Calculated properties

With r2SCAN+rVV10, we obtain for Ba5As2O2 in Ima2 an atomic volume of 31.7 Å^3/atom.
Calculations on Fr4HfS4 in I-42m with r2SCAN+rVV10 yield an atomic volume of 39.7 Å^3/atom.
Calculations on CuAg2 in I4/mmm with r2SCAN yield an atomic volume of 15.3 Å^3/atom.
Calculations on CaMnFeGe2 in I-4m2 with r2SCAN yield an atomic volume of 18.0 Å^3/atom.
Calculations on Hf4NiCuAs2 in Pm with r2SCAN yield an atomic volume of 17.2 Å^3/atom.
With r2SCAN+rVV10, we obtain for K6AtCl5 in C2/m an atomic volume of 32.9 Å^3/atom.
Calculations on Rh2TaIn in P4/mmm with r2SCAN yield an atomic volume of 16.1 Å^3/atom.
Calculations on Mn2(SO4)(OH)2 in C2/c with r2SCAN+U yield an atomic volume of 10.7 Å^3/atom. In experiments on it, the volume is 10.66 Å³/atom (diffraction).
With r2SCAN, we obtain for Ti2SiC in P6_3/mmc an atomic volume of 12.9 Å^3/atom.
Calculations on Ba4Ga3Sn in Pmm2 with r2SCAN yield an atomic volume of 36.8 Å^3/atom.
With r2SCAN, we obtain for Hf3CoIn in P2_1/m an atomic volume of 19.9 Å^3/atom.
Calculations on Sr2RhIrIn4 in Amm2 with r2SCAN yield an atomic volume of 24.2 Å^3/atom.
Calculations on TiTaSi2Sb2 in P4mm with r2SCAN yield an atomic volume of 18.0 Å^3/atom.
With r2SCAN+rVV10, we obtain for Cs2Bi2PaTe6 in C2/m an atomic volume of 43.3 Å^3/atom.
Calculations on MgNi3Sn2 in P6/mmm with r2SCAN yield an atomic volume of 16.7 Å^3/atom.
Calculations on Pd5Ge in C2/m with r2SCAN yield an atomic volume of 14.9 Å^3/atom.
With r2SCAN+rVV10, we obtain for Ba8As5 in C2/m an atomic volume of 46.5 Å^3/atom.
Calculations on ScCrS3 in R-3 with r2SCAN yield an atomic volume of 19.1 Å^3/atom.
Calculations on Fr2KPuBr6 in Fm-3m with r2SCAN+U yield an atomic volume of 42.8 Å^3/atom.
With r2SCAN, we obtain for TiVSe3 in R-3 an atomic volume of 20.6 Å^3/atom.
Calculations on KTl in Cmce with r2SCAN yield an atomic volume of 40.1 Å^3/atom.
With r2SCAN, we obtain for CuSb in Cmcm an atomic volume of 21.0 Å^3/atom.
With r2SCAN+rVV10, we obtain for fibrous red P an atomic volume of 22.2 Å^3/atom. In experiments on P (Cmce), the volume is 19.03 Å³/atom (293 K, diffraction).
With r2SCAN, we obtain for Tb4FeGa6Ge6 in Im-3m an atomic volume of 18.7 Å^3/atom.
Calculations on Mn2Pd2PtAu2 in C2/m with r2SCAN yield an atomic volume of 15.7 Å^3/atom.
With r2SCAN+U, we obtain for FeO(SO4) in C2/c an atomic volume of 11.7 Å^3/atom.
Calculations on TiNb2Sn in P4/mmm with r2SCAN yield an atomic volume of 18.3 Å^3/atom.
With r2SCAN, we obtain for Cu2SeF in C2/m an atomic volume of 14.9 Å^3/atom.
With r2SCAN+rVV10, we obtain for RbCeNiSe3 in Cmcm an atomic volume of 27.6 Å^3/atom.
With r2SCAN+rVV10, we obtain for C17H13N3O6 in P-1 an atomic volume of 9.7 Å^3/atom.
With r2SCAN, we obtain for Dy3Tl5 in Cmcm an atomic volume of 26.4 Å^3/atom.
With r2SCAN, we obtain for La6Pt13Zn4 in Im-3m an atomic volume of 20.0 Å^3/atom.